According to PBEsol+SOC, Co₂GeLaSb (P4/nmm) (on the lattice of LaAg2GeSb) has a net spin moment of 0.30 Bohr magnetons per atom.
According to HSEsol, AlB2-type chromium diboride (P6/mmm) (+1% biaxial strain in the (0001) plane) has a net spin moment of 0.75 Bohr magnetons per atom.
At the r2SCAN level, La2FeAlSe6 (Fm-3m) shows a net spin moment of 0.42 Bohr magnetons per atom.
According to PBEsol, Au₅Ni₄ (C2/m) (spins alternating (010) planes) (remark: doubtful) has a net spin moment of 0.00 Bohr magnetons per atom.
At the LDA level, CoF₃Tl (P4/mmm) shows a net spin moment of 0.00 Bohr magnetons per atom.
At the AM05 level, Co₃Ir₃W₂ (Pm) shows a net spin moment of 0.05 Bohr magnetons per atom.
According to PBEsol+SOC, Ca₂MnO₆Sb (C2/m) (+3.6% shear strain between [001] and [010]) (remark: not the ground state) has a net spin moment of 0.40 Bohr magnetons per atom.
At the HSE06 level, MnMoP₂ (P6₃/mmc) shows a net spin moment of 1.24 Bohr magnetons per atom.
According to BEEF-vdW, MnS₄Sn (P2/m) (spins alternating (010) planes) has a net spin moment of 0.00 Bohr magnetons per atom.
According to HSE06+D3(BJ), NdS₃ (Cmcm) has a net spin moment of 0.67 Bohr magnetons per atom.
At the PBEsol+SOC level, MnAu4Mg3 (I4/mmm) (+2.25% biaxial strain in the (001) plane) shows a net spin moment of 0.50 Bohr magnetons per atom.
At the r2SCAN+D3(BJ) level, C16H24Br4CuN2 (C2) shows a net spin moment of 0.02 Bohr magnetons per atom.
According to PBEsol, Fe₄Pd₃ (I4/mmm) has a net spin moment of 1.76 Bohr magnetons per atom.
According to HSEsol, MnPd₆Ta (P6̄m2) has a net spin moment of 0.57 Bohr magnetons per atom.
At the r2SCAN level, Ni3Co (P63/mmc) (-2.4% biaxial strain in the (0001) plane) shows a net spin moment of 1.03 Bohr magnetons per atom. As measured, unstrained Ni3Co (alloy, Fm-3m) has a saturation moment per atom of 0.9625 μB (magnetic induction).
At the r2SCAN level, Ge₂Pu (C2/c) (+0.75% uniaxial strain along [001]) shows a net spin moment of 0.00 Bohr magnetons per atom.